Simulation summary

2H-CoBaO₃ in P6₃/mmc | DFT (r2SCAN) (remark: the magnetic order is undecided) | maximum local magnetic moment: 0.77 μ_B | magnetization: 0.18 T | spin polarization ratio at the Fermi energy (absolute value): 100 % | min(E_non-FM) − EFM: 3.1 meV per magnetic atom; vs experimental value: ordered moment = 0.53 μB (hexagonal, chains of face-sharing CoO6 octahedra, for Co, neutron powder diffraction)
WF3 in R-3c | hybrid DFT (HSE06) | maximum local magnetic moment: 1.46 μ_B | magnetization: 0.00 T | min(E_non-FM) − EFM: -71 meV per magnetic atom
Eu₂BrF₃ in P3̄m1 | r²SCAN+rVV10 (remark: the magnetic order is undecided) | maximum local magnetic moment: 6.74 μ_B | magnetization: 1.52 T | min(E_non-FM) − EFM: 0.0 meV per magnetic atom
Ru2TiSb in I4/mmm | DFT-PBE | maximum local magnetic moment: 0.40 μ_B | magnetization: 0.17 T | spin polarization ratio at the Fermi energy (absolute value): 77 % | min(E_non-FM) − EFM: 2 meV per magnetic atom
NbMnPb₂O₆ in P2₁/c | r²SCAN+rVV10 | maximum local magnetic moment: 3.21 μ_B | magnetization: 0.00 T | min(E_non-FM) − EFM: -12 meV per magnetic atom
Fe₄Ac₃LaO₁₂ in C2/m | r²SCAN+U | maximum local magnetic moment: 3.91 μ_B | magnetization: 0.00 T | min(E_non-FM) − EFM: -265 meV per magnetic atom
Cr₃CNCl₂ in R3m | r²SCAN+rVV10 (remark: the magnetic order is undecided) | maximum local magnetic moment: 2.39 μ_B | magnetization: 0.39 T | min(E_non-FM) − EFM: -278 meV per magnetic atom
BaVS3 in Cmc21 | r²SCAN+rVV10 (remark: the magnetic order is undecided) | maximum local magnetic moment: 0.91 μ_B | magnetization: 0.10 T | min(E_non-FM) − EFM: 0.0 meV per magnetic atom
MnOs2O6 in P321 | DFT (r2SCAN) | maximum local magnetic moment: 3.71 μ_B | magnetization: 0.12 T | spin polarization ratio at the Fermi energy (absolute value): 100 % | min(E_non-FM) − EFM: -69 meV per magnetic atom
CoMnSi₄ in P4/mmm | DFT (r2SCAN) | maximum local magnetic moment: 0.72 μ_B | magnetization: 0.03 T | spin polarization ratio at the Fermi energy (absolute value): 30 % | min(E_non-FM) − EFM: -6 meV per magnetic atom
FeKF₅ in C2/c | r²SCAN+U | maximum local magnetic moment: 3.26 μ_B | magnetization: 0.00 T | min(E_non-FM) − EFM: -53 meV per magnetic atom
MnCaSrP₂ in Cc | DFT (r2SCAN) | maximum local magnetic moment: 3.88 μ_B | magnetization: 0.00 T | min(E_non-FM) − EFM: -129 meV per magnetic atom